Calculated properties

crystal	space group	functional	formation energy from the elements [eV per atom]	expt.
barium sulfide	Pm-3m	r²SCAN	-2.24	BaS (Fm-3m): formation enthalpy -460 kJ/mol (298 K, tabulated standard enthalpy)
FeAu2C4N4	C2/m	r²SCAN	0.33	-
NiAs-type nickel antimonide	-	GGA-PBE	-0.26	formation enthalpy -20 kcal/mol (298 K)
SrRa2Te6	I422	r²SCAN+rVV10	-1.34	-
Ba2PCl	R-3m	r²SCAN	-1.97	-
TiZrLa2Sb2	P-4m2	r²SCAN	-0.91	-
Sr2Ni(SeO3)3	P-1	r²SCAN+U	-1.80	-
Au4SrCs2	Pbam	GGA-PBE	-0.35	-